HSE06 predicts that orthorhombic LaGaOSe$_2$ (space group Pca2$_1$, #29) has a calculated minimum direct band gap of 2.61 eV.
HSE06 gives tetragonal KAs(N$_3$) (space group P$\bar{4}$2m, #111) a calculated minimum direct band gap of 4.02 eV.
HSE06 gives BeB2C2 (space group Cc) a calculated minimum direct band gap of 2.29 eV.
HSE06 predicts that Tl2TiBr6 (space group I4/m) has a calculated minimum direct band gap of 2.49 eV.
r2SCAN+U gives triclinic CsWF$_6$ (cesium tungsten fluoride) (space group P$\bar{1}$, #2) a calculated minimum direct band gap of 2.04 eV.
r2SCANh gives orthorhombic YAc$_2$O$_4$(N$_3$) (space group Cmmm, #65) a calculated minimum direct band gap of 3.75 eV, a mass per unit volume of 6.45 g/cm³ and an energy above the lowest-energy combination of other phases of 195 meV/atom.
HSE06 predicts that β-arsenic tritelluride (space group R$\bar{3}$m, #166) has a calculated minimum direct band gap of 0.59 eV. Measurements on As2Te3 (monoclinic, C2/m) find a band gap of 1.0 eV (0 K).
HSE06 gives orthorhombic Li$_2$Ge$_2$Se$_5$ (space group Cmc2$_1$, #36) a calculated minimum direct band gap of 2.74 eV.
HSE06 predicts that orthorhombic Rb$_2$PtAs$_2$ (rubidium platinum arsenide) (space group Cmcm, #63) has a calculated minimum direct band gap of 1.30 eV.
HSE06 predicts that monoclinic thallium hexafluoroantimonate (space group C2, #5) has a calculated minimum direct band gap of 5.68 eV.
HSE06 gives orthorhombic SrCaI$_3$ (strontium calcium iodide) (space group Cmc2$_1$, #36) a calculated minimum direct band gap of 1.25 eV.
r2SCAN+U+rVV10 predicts that monoclinic MoO(OH)$_2$·H$_2$O (space group Pc, #7) has a calculated minimum direct band gap of 1.57 eV.
HSE06 gives SnS2 (space group Fd-3m) a calculated minimum direct band gap of 2.20 eV. As measured, SnS2 (CdI2 type (C6), P-3m1) has a smallest direct gap of 2.88 eV (direct transition, optical absorption).
r²SCAN gives CsNa3SiO4 (space group P-1) a calculated minimum direct band gap of 3.69 eV.
r²SCAN gives Be2SiC2 (space group P-4m2) a calculated minimum direct band gap of 1.31 eV.
HSE06 gives CsBaUZrO6 (space group P-421m) a calculated minimum direct band gap of 3.76 eV.
r2SCAN+U gives monoclinic Bi$_2$MnFeO$_6$ (bismuth manganese iron oxide) (space group Pc, #7) a calculated minimum direct band gap of 0.67 eV.
HSE06 predicts that rhombohedral LiCdCl$_3$ (lithium cadmium chloride) (space group R$\bar{3}$m, #166) has a calculated minimum direct band gap of 4.60 eV.
HSE06 predicts that Li7N2F (space group Cmcm) has a calculated minimum direct band gap of 2.59 eV.
r2SCANh predicts that γ-silver(I) tungstate has a calculated minimum direct band gap of 3.03 eV, a calculated band gap with SOC of 2.95 eV, a mass per unit volume of 7.55 g/cm³ and an energy above the lowest-energy combination of other phases of 11 meV/atom. Measurements on it find a band gap of 3.21 eV (powder, diffuse reflectance). Measurements on Ag2WO4 (high-temperature, Pnn2) find a density of 7.88 g/cm³.
HSE06 gives cubic Ba$_2$LaSbO$_6$ (space group Fm$\bar{3}$m, #225) a calculated minimum direct band gap of 5.91 eV and a mass per unit volume of 6.49 g/cm³.
r²SCAN gives monoclinic CsAgZnF$_5$ (cesium silver zinc fluoride) (space group C2/c, #15) a calculated minimum direct band gap of 1.13 eV.
HSE06 predicts that trigonal lanthanum yttrium oxide (space group P3m1, #156) has a calculated minimum direct band gap of 5.98 eV, a mass per unit volume of 6.14 g/cm³ and an energy above the lowest-energy combination of other phases of 77 meV/atom.
r2SCAN+rVV10 gives RbPdAuCl₄ (space group P2₁/c) a calculated minimum direct band gap of 1.36 eV.
r²SCAN gives tetragonal AgBa$_2$GaO$_4$ (silver barium gallium oxide) (space group P4/mmm, #123) a calculated minimum direct band gap of 1.99 eV.
HSE06 predicts that double perovskite Ca$_2$ScSbO$_6$ has a calculated minimum direct band gap of 5.99 eV.
HSE06 predicts that orthorhombic PbLuAuSe$_3$ (lead lutetium gold selenide) (space group Cmc2$_1$, #36) has a calculated minimum direct band gap of 2.06 eV.
r2SCAN+U predicts that tetragonal ferrous oxide (space group I4$_1$/acd, #142) has a calculated minimum direct band gap of 1.85 eV.
HSE06 predicts that rhombohedral silver bismuth selenide (space group R$\bar{3}$m, #166) has a calculated minimum direct band gap of 1.40 eV.
HSE06 gives tetragonal SrCuSeF (space group P4/nmm, #129) a calculated minimum direct band gap of 2.58 eV. In experiments on SrCuSeF (P4/nmm), the optical gap is 2.8 eV (at an unstated temperature, by optical transmission, on a film).
HSE06 predicts that tetragonal magnesium indium telluride (space group I$\bar{4}$2m, #121) has a calculated minimum direct band gap of 1.53 eV, a mass per unit volume of 5.05 g/cm³ and an energy above the lowest-energy combination of other phases of -17 meV/atom. When it is measured, the density is 5.39 g/cm³ (β-Cu2HgI4 type).
r2SCANh predicts that tetragonal Ca$_2$LaH$_7$ (calcium lanthanum hydride) (space group I4/mmm, #139) has a calculated minimum direct band gap of 2.84 eV, a mass per unit volume of 3.10 g/cm³ and an energy above the lowest-energy combination of other phases of 9 meV/atom.